First-principles data

monoclinic Pt₂WTiSi₄ (P2/m, #10); r2SCAN; ρ_calc 10.30 g cm⁻³; mean nearest-neighbour (NN) spacing 2.501 Å; lattice parameter a 4.936 Å; b-axis lattice constant 3.395 Å; c 7.061 Å; conventional unit-cell parameter β 90.37 °
hexagonal SnCdCa (P6₃/mmc, #194); PBEsol; ρ_calc 5.871 g cm⁻³; mean nearest-neighbour (NN) spacing 2.994 Å; lattice parameter a 4.856 Å; c 7.513 Å; average nearest-neighbor distance at the 3-coordinate Cd site 2.803 Å
trigonal ScPd₂Te₃ (P3̄m1, #164); PBEsol; ρ_calc 7.663 g cm⁻³; mean nearest-neighbour (NN) spacing 2.696 Å; lattice parameter a 8.570 Å; c 4.365 Å; average nearest-neighbor distance at the 3-coordinate Sc site 2.841 Å
IrPtGe2Si2 (R-3m); r2SCAN; ρ_calc 9.813 g cm⁻³; mean nearest-neighbour (NN) spacing 2.520 Å; lattice parameter a 4.115 Å; c 20.38 Å; average nearest-neighbor distance at the 8-coordinate Pt site 2.538 Å
LaAu2GaO4 (C2/m); HSE06; ρ_calc 8.846 g cm⁻³; mean nearest-neighbour (NN) spacing 2.024 Å; lattice parameter a 12.11 Å; b-axis lattice constant 3.471 Å; c 6.017 Å; conventional unit-cell parameter β 98.24 °
tetragonal TlAgNaPO₄ (I4̄, #82); HSE06; ρ_calc 5.954 g cm⁻³; mean nearest-neighbour (NN) spacing 1.911 Å; lattice parameter a 5.638 Å; c 7.549 Å; average nearest-neighbor distance at the 4-coordinate Ag site 2.386 Å
hexagonal MoCdF₆ (P6₃/mmc, #194); r2SCAN; ρ_calc 4.258 g cm⁻³; mean nearest-neighbour (NN) spacing 2.021 Å; lattice parameter a 5.316 Å; c 10.27 Å; average nearest-neighbor distance at the 12-coordinate Cd site 3.022 Å
tetragonal NbNaCs₂OH₅ (I4mm, #107); r2SCAN; ρ_calc 3.679 g cm⁻³; mean nearest-neighbour (NN) spacing 2.195 Å; lattice parameter a 6.441 Å; c 8.764 Å; avg. 1NN shell distance (H site) 2.049 Å
Ga2Sc4N3P3 (P3m1); r2SCAN; ρ_calc 3.499 g cm⁻³; mean nearest-neighbour (NN) spacing 2.201 Å; lattice parameter a 3.706 Å; c 18.12 Å; avg. 1NN shell distance (Sc site) 2.253 Å
CmSe2 (P4/nmm); PBEsol; ρ_calc 9.874 g cm⁻³; mean nearest-neighbour (NN) spacing 2.934 Å; lattice parameter a 4.050 Å; c 8.303 Å; average nearest-neighbor distance at the 9-coordinate Cm site 3.003 Å
orthorhombic MnCrW (Imma, #74); r2SCAN; ρ_calc 12.87 g cm⁻³; mean nearest-neighbour (NN) spacing 2.482 Å; lattice parameter a 4.685 Å; b-axis lattice constant 4.809 Å; c 6.659 Å; average nearest-neighbor distance at the 6-coordinate Mn site 2.378 Å
orthorhombic zinc tin nitride (Pna2₁, #33); r²SCAN+D3(BJ); ρ_calc 6.585 g cm⁻³; mean nearest-neighbour (NN) spacing 2.044 Å; lattice parameter a 5.835 Å; b-axis lattice constant 6.715 Å; c 5.461 Å; shortest interatomic distance involving Sn 2.055 Å [observed: ZnSnN2 (Pna21): a = 5.954 Å (film, synchrotron XRD, on the paper's own axes)]